PBEsol gives ScAsS2 [P1] a volume of 22.8 Å³/atom.
PBEsol predicts that CoAg3Zn4 [P4/mmm] has a density of states within about 0.2 eV of the Fermi level of 0.330 states/eV per atom, a shear modulus (Hill average) of 44.68 GPa, a Young's modulus (Hill average) of 119.8 GPa, an elastic constant C11 of 181.8 GPa, an elastic constant C12 of 88.04 GPa and an elastic constant C13 of 113.8 GPa.
LDA predicts that MgSc2O4 [Fd-3m] (remark: doubtful: it includes the strain energy of another functional's geometry) has a formation energy of -3.63 eV/atom.
HSE06 gives Ga4AlP2As3 [R3m] (+1.5% biaxial strain in the (0001) plane) a lowest optical phonon at the zone centre (negative if imaginary) of 49.21 cm⁻¹.
HSE06 gives ZrNi6Si4 [P-6m2] (remark: doubtful: the average over energy may be far from the value at the Fermi level itself, and can even change the other way) a density of states within about 0.4 eV of the Fermi level of 0.350 states/eV per atom.
HSE06 predicts that SnPbSSe [Cm] (remark: doubtful: the cells may differ in a second way, such as a distortion that only some of them made, so their differences needn't come from the stated change) has a calculated band gap of 0.44 eV.
PBEsol gives CuZr2Sb3 [P-4m2] a volume of 21.4 Å³/atom. As measured, CuZr2Sb3 (P-4m2) has a volume of 22.51 Å³/atom (diffraction).
r2SCAN+SOC gives WAlS4 [C2/m] a formation energy of -0.79 eV/atom.
HISS predicts that Cu2ZnBr4 [P-42m] has an elastic Debye temperature of 173.2 K.
SevenNet-0 (machine-learned potential) gives HfRhCuSn [F-43m] a lowest optical phonon at the zone centre (negative if imaginary) of 72.97 cm⁻¹.
r2SCAN predicts that Pt2InSn [P4/mmm] has a formation energy of -0.32 eV/atom.
r2SCAN gives Li4HfPtO6 [C2] a highest zone-centre vibration of the computed cell of 625.3 cm⁻¹ and an energy of mixing from Li2PtO3 and Li2HfO3 in the C2/m structure of 4.412 meV/atom.
PBEsol predicts that Rb3P [P6_3/mmc] has a bulk modulus of 13 GPa.
r2SCAN+D3(BJ)-ATM predicts that Ba2CdTeO6 [R-3] (under biaxial strain of +3.6% in the (0001) plane) (remark: without LO-TO splitting) has a highest zone-center phonon of 682 cm-1. Measurements on unstrained Ba2CdTeO6 (Fm-3m) find a highest zone-centre phonon of 745 cm⁻¹ (powder, Raman).
PBEsol gives SrAgZn2Al [Imm2] a formation energy of -0.22 eV/atom.
AM05 gives cinnabar-type HgTe (under biaxial strain of +2% in the (11-20) plane) (remark: doubtful: it relaxed to a cell whose proportions differ from the given one's by over 8%) a calculated smallest direct gap of 0.550 eV. Experiment gives unstrained HgTe (zincblende, F-43m) a band gap of 0.0 eV (298 K, zero-gap, direct).
PBEsol gives Zr5Ta [P-62m] (remark: doubtful: the cell is unstable against strain in DFT) an elastic constant C11 of -27.61 GPa, an elastic constant C12 of 259.2 GPa, an elastic constant C13 of 87.19 GPa, an elastic constant C33 of 189.6 GPa and an elastic constant C44 of 12.00 GPa.
PET-MAD-S 1.6 (machine-learned potential) gives BaGa2 [I41/amd] a formation energy of -0.54 eV/atom.
HSE06 predicts that Rb2KNaAu4Se2S2 [Imm2] (remark: doubtful: the cell and its end members may not have kept one structure) has an energy of mixing from RbKAu2SeS and RbNaAu2SeS in the Amm2 structure of 3.720 meV/atom.
RS-DDH gives KAlGeO4 [I-4] (on the lattice of KAlSiO4) a calculated band gap of 8.32 eV.
PBEsol predicts that Ba2RuTlO6 [Fm-3m] (remark: not the ground state) has a Poisson's ratio (Hill average) of 0.308, a longitudinal speed of sound in a polycrystal of 5.207 km/s, a transverse speed of sound in a polycrystal of 2.743 km/s and an elastic Debye temperature of 376.3 K.
PBEsol predicts that HfZr3N4 [Pmmm] has a formation energy of -1.92 eV/atom.
r2SCAN predicts that TaTiVCu [Ama2] has a density of 9.581 g/cm³, a mean distance to the nearest neighbour of 2.514 Å, a lattice constant a of 4.857 Å, a lattice constant b of 7.015 Å, a lattice constant c of 6.985 Å and a mean distance from Ti to its 14 nearest neighbours of 2.859 Å.
PET-MAD-S 1.6 (machine-learned potential) predicts that MoAs2 [Fd-3m] has a formation energy of 0.70 eV/atom.
PET-OMAD-S (machine-learned potential) gives Ga4Al2BSb7 [R3m] a shear modulus (Hill average) of 28.42 GPa, a Young's modulus (Hill average) of 72.36 GPa, an elastic constant C11 of 93.36 GPa, an elastic constant C12 of 33.12 GPa, an elastic constant C13 of 29.11 GPa and an elastic constant C33 of 110.0 GPa.
OFR2 gives L12 MnPt3 [Pm-3m] (+1% biaxial strain in the (111) plane) a magnetic moment of 1.08 μB/atom. As measured, unstrained MnPt3 (Cu3Au type, Pm-3m) has a saturation moment per atom of 1.01 μB (0 K, ordered state).
SOGGA11 predicts that AlIn3NP2As [Pm] has a formation energy of -0.13 eV/atom.
SCAN predicts that Cu2ZnSiSe2Te2 [Fmm2] (remark: doubtful: it includes the strain energy of another functional's geometry) has a formation energy of -0.29 eV/atom.
r2SCAN+D3(BJ) predicts that Re4S3Se5 [P3m1] (remark: doubtful: a missing or small moment may come from starting with too little spin, or none) has a density of 8.807 g/cm³ and a lattice constant a of 3.306 Å.
r2SCAN gives rutile SnO2 (under uniaxial strain of +3.6% in the [001] direction, other dimensions fixed) a calculated band gap of 1.22 eV. Measurements on SnO2 (P42/mnm) find a band gap of 3.6 eV (n-type).
PET-OMAD-S (machine-learned potential) gives MgLa2Y [P4/mmm] (remark: doubtful: it relaxed to a cell whose proportions differ from the given one's by over 8%) a lowest optical phonon at the zone centre (negative if imaginary) of -81.66 cm⁻¹.
PBEsol+DMFT gives TiF [R-3m] (under biaxial strain of -2% in the (0001) plane) a calculated band gap of 0.00 eV.